{"formula": "GaAlN2", "sg": "P3m1", "xc": "DFT (LDA)", "remark": "doubtful: it includes the strain energy of another functional's geometry", "formation energy per atom [eV per atom]": -1.28}
{"formula": "TlNaF2", "sg": "R-3m", "xc": "DFT (LDA)", "formation energy per atom [eV per atom]": -2.37}
{"formula": "WMo2S2Se4", "sg": "Cm", "xc": "PET-OMAD-S+D3(BJ) (machine-learned potential)", "formation energy per atom [eV per atom]": -0.79}
{"formula": "Au2Ni3Sn2", "sg": "C2/m", "xc": "DFT-PBE", "formation energy per atom [eV per atom]": -0.01}
{"formula": "Al3InGa2N6", "sg": "P1", "xc": "PW91", "remark": "doubtful: it includes the strain energy of another functional's geometry", "formation energy per atom [eV per atom]": -0.82}
{"formula": "TaNbWSe4S2", "sg": "Cm", "xc": "r2SCAN+D3(BJ)-ATM", "remark": "doubtful: it includes the strain energy of another functional's geometry", "formation energy per atom [eV per atom]": -0.96}
{"formula": "TlBiSeTe", "sg": "R3m", "xc": "DFT-PBEsol", "formation energy per atom [eV per atom]": -0.34}
{"formula": "LaPd2Pt3", "sg": "Cmmm", "xc": "DFT-PBE", "remark": "doubtful: it includes the strain energy of another functional's geometry", "formation energy per atom [eV per atom]": -0.66}
{"formula": "In3SbAs2", "sg": "Cmc21", "xc": "DFT-PBE", "remark": "doubtful: it includes the strain energy of another functional's geometry", "formation energy per atom [eV per atom]": -0.19}
{"formula": "cubic YSn3", "xc": "WC", "remark": "doubtful: it includes the strain energy of another functional's geometry", "formation energy per atom [eV per atom]": -0.51, "expt.": "formation enthalpy = -209.2 kJ/mol (calorimetry)"}
{"formula": "HfNb5N6", "sg": "C2/m", "xc": "DFT-r2SCAN", "remark": "doubtful: it includes the strain energy of another functional's geometry", "formation energy per atom [eV per atom]": -1.29}
{"formula": "HfSnS3Se", "sg": "Cm", "xc": "rev-vdW-DF2", "formation energy per atom [eV per atom]": -1.01}
{"formula": "Hf2Nb4B3C2", "sg": "C2", "xc": "DFT-PBEsol", "formation energy per atom [eV per atom]": -0.68}
{"formula": "Sn3Si3Ge2", "sg": "Cm", "xc": "PET-MAD-S 1.6 (machine-learned potential)", "formation energy per atom [eV per atom]": 0.19}
{"formula": "LaGa2", "sg": "P6/mmm", "xc": "DFT (LDA)", "remark": "doubtful: it includes the strain energy of another functional's geometry", "formation energy per atom [eV per atom]": -0.72, "expt.": "formation enthalpy = -207 kJ/mol (298.15 K, liquid gallium solution calorimetry)"}
{"formula": "SnGeSi4", "sg": "C2221", "xc": "DFT-r2SCAN", "formation energy per atom [eV per atom]": 0.09}
{"formula": "PtCuTeS", "sg": "I-4m2", "xc": "SevenNet-l3i5 (machine-learned potential)", "formation energy per atom [eV per atom]": 0.03}
{"formula": "TiVP2S6", "sg": "C2", "xc": "PBE+D3(BJ)", "remark": "doubtful", "formation energy per atom [eV per atom]": -0.73}
{"formula": "InAlPSb", "sg": "P3m1", "xc": "PET-OMat-S (machine-learned potential)", "formation energy per atom [eV per atom]": -0.15}
{"formula": "KSn2Cl5", "sg": "I4/mcm", "xc": "DFT-PBE", "formation energy per atom [eV per atom]": -1.31}
{"formula": "Al5P3As2", "sg": "R3m", "xc": "DFT-PBE", "remark": "doubtful: it includes the strain energy of another functional's geometry", "formation energy per atom [eV per atom]": -0.58}
{"formula": "Cd2HF3", "sg": "Pn-3m", "xc": "DFT-r2SCAN", "formation energy per atom [eV per atom]": -1.75}
{"formula": "chalcopyrite AgGaS2", "xc": "PET-OMat-S (machine-learned potential)", "formation energy per atom [eV per atom]": -0.52, "expt.": "formation enthalpy = -302.8 kJ/mol (298 K, EMF)"}
{"formula": "BaCd2P2", "sg": "P-3m1", "xc": "SevenNet-0 (machine-learned potential)", "formation energy per atom [eV per atom]": -0.62}
{"formula": "1T-HfS2", "case": "2D sheet, 1 layer thick", "xc": "PET-OMat-S (machine-learned potential)", "remark": "doubtful: it includes the strain energy of another functional's geometry", "formation energy per atom [eV per atom]": -1.59}
{"formula": "KTl2Bi3S6", "sg": "C2/m", "xc": "DFT-PBEsol", "remark": "doubtful: it relaxed to a cell whose proportions differ from the given one's by over 8%", "formation energy per atom [eV per atom]": -0.57}
{"formula": "BAs", "sg": "Fmm2", "case": "2D sheet, 1 layer thick", "xc": "rVV10", "formation energy per atom [eV per atom]": 0.50}
{"formula": "Nb4N5", "sg": "I4/m", "xc": "PET-OMat-S (machine-learned potential)", "formation energy per atom [eV per atom]": -1.00}
{"formula": "Sr2PbBaHF7", "sg": "Pm", "xc": "DFT-PBEsol", "formation energy per atom [eV per atom]": -3.11}
{"formula": "B27 TiSi", "xc": "DFT-PBE", "remark": "doubtful: it includes the strain energy of another functional's geometry", "formation energy per atom [eV per atom]": -0.76, "expt.": "formation enthalpy = -159 kJ/mol"}
{"formula": "cuprostibite (Cu2Sb)", "xc": "PET-OMat-S (machine-learned potential)", "formation energy per atom [eV per atom]": 0.01, "expt.": "formation enthalpy = -12.6 kJ/mol (298 K)"}
{"formula": "Ga4PBi2Sb", "sg": "I-42m", "xc": "PBEsol+D3", "remark": "doubtful: it includes the strain energy of another functional's geometry", "formation energy per atom [eV per atom]": -0.07}